First-principles data

Calculations on the (100) surface of B19 WIr (space group Pmma) (6.7 Å film) with r2SCAN yield a work function of 5.14 eV.
With PBE, we obtain for the (11-20) surface of CrNbC2 (space group P-6m2) (5.8 Å film) (remark: doubtful) a work function of 3.81 eV.
With PBE+D3(BJ), we obtain for a freestanding sheet of niobium molybdenum sulfide (NbMoS₄) (space group Cm, No. 8) (1 ML) a work function of 5.96 eV.
With PBEsol, we obtain for a NiAs-type SnPt(11-20) slab (6.2 Å thick layer) a work function of 4.67 eV.
With HSE06, we obtain for As_Te in a sheet of Sc₄SSe₃Te₂ (1 in every 4 substituted) (remark: doubtful) a work function of 5.80 eV.
Calculations on the (0001) surface of iron sulfide (Fe₂S₃) (space group R-3c, No. 167) (9.1 Å thick layer) with r2SCAN+rVV10 (remark: doubtful) yield a work function of 5.16 eV.
With PBEsol, we obtain for an intermetallic Mn₂CoNi(110) slab (space group P4/mmm, No. 123) (6.1 Å thick layer) a work function of 4.74 eV.
Calculations on the (001) surface of palladium silicide (PdSi) (space group P4/nmm, No. 129) (15.1 Å thick layer) with r2SCAN yield a work function of 4.13 eV.
With PBE, we obtain for an orthorhombic Mo₂C(001) slab (10.4 Å thick layer) a work function of 3.21 eV. As measured, Mo2C (phase not stated) has a work function of 4.74 eV.
Calculations on a sheet of NbOSe (space group P63mc) (2 layers) with r2SCAN (remark: doubtful) yield a work function of 5.40 eV.
With PBEsol, we obtain for the (001) surface of manganese germanide (MnGe) (space group P2₁3, No. 198) (4.8 Å thick layer) a work function of 4.59 eV.
With PBEsol, we obtain for the (010) surface of nickel silicide (NiSi) (space group Pmmn, No. 59) (11.4 Å thick layer) a work function of 4.96 eV. Experimentally, NiSi (Pnma) has a work function of 4.82 eV.
With PBEsol, we obtain for a neutral O vacancy in a sheet of Tl2O (36-atom cell) (remark: doubtful) a work function of 3.98 eV.
With PBE, we obtain for a (11-20) film of TiO (about 8 Å thick) a work function of 3.70 eV.
Calculations on a B2 CuY(110) slab (4.8 Å thick layer) with PBE yield a work function of 3.11 eV.
With PBE, we obtain for a β-MoSi₂(0001) slab (space group P6₂22, No. 180) (4.4 Å thick layer) a work function of 4.22 eV. In experiments on MoSi2 (I4/mmm), the work function is 4.73 eV.
Calculations on an intermetallic CoAg(11-20) slab (space group R-3m, No. 166) (5.4 Å thick layer) with revPBE yield a work function of 3.77 eV.
Calculations on a rock-salt TiN(110) slab (4.5 Å thick layer) with PBEsol yield a work function of 3.30 eV. Measurements on TiN (Fm-3m) find a work function of 4.7 eV.
Calculations on the (001) surface of Ni2Cu3 (space group C2/m) (12.0 Å film) with r2SCAN+rVV10 yield a work function of 4.57 eV.
Calculations on an intermetallic TiAu₄(110) slab (space group I4/m, No. 87) (9.1 Å thick layer) with LDA yield a work function of 5.33 eV.
Calculations on a CrB-type NiZr(001) slab (10.2 Å thick layer) with LDA yield a work function of 4.16 eV.
With PBE, we obtain for a (001) slab of Cr (slab thickness of about 10 Å) (remark: doubtful) a work function of 3.66 eV.
With r2SCAN, we obtain for an intermetallic Fe₃Ni₂(0001) slab (space group R-3m, No. 166) (12.1 Å thick layer) a work function of 3.64 eV.
Calculations on a Pd(110) slab (space group Fm-3m, No. 225) (21.9 Å thick layer) with r2SCAN yield a work function of 4.80 eV. In the lab, it shows a work function of 5.2 eV (single crystal, (110) face, photoemission).
With optB88-vdW, we obtain for the (10-10) surface of zirconium tantalum carbide (ZrTa₂C₃) (space group P-3m1, No. 164) (8.3 Å thick layer) a work function of 4.82 eV.
With HSE06, we obtain for a (010) film of AlBN2 (about 10 Å thick (on the ordered crystal's own axes), with In for the outermost Al) (remark: doubtful: this k-mesh is coarse for a metal) a work function of 4.07 eV.
With PBEsol, we obtain for a Mo₂TaSbN₂(110) slab (space group P4mm, No. 99) (8.7 Å thick layer) a work function of 4.45 eV.
With r2SCAN, we obtain for the (010) surface of InSe (space group Pnnm) (11.1 Å film) a work function of 4.41 eV. Experimentally, InSe (R3m) has a work function of 4.5 eV ((001) face, XPS secondary-electron cutoff).
Calculations on a NiPtGeSi(010) slab (space group Pmc2₁, No. 26) (6.0 Å thick layer) with r2SCAN yield a work function of 4.78 eV.
Calculations on a beta-ZrSi(010) slab (9.9 Å thick layer) with PBEsol yield a work function of 3.25 eV.
With vdW-DF-C09, we obtain for the (100) surface of cobalt nickel silicide (CoNiSi₂) (space group Pmn2₁, No. 31) (4.8 Å thick layer) a work function of 4.69 eV.
With PBEsol, we obtain for the (11-20) surface of Co2NiSi6 (space group P-3m1) (7.5 Å film) a work function of 4.91 eV.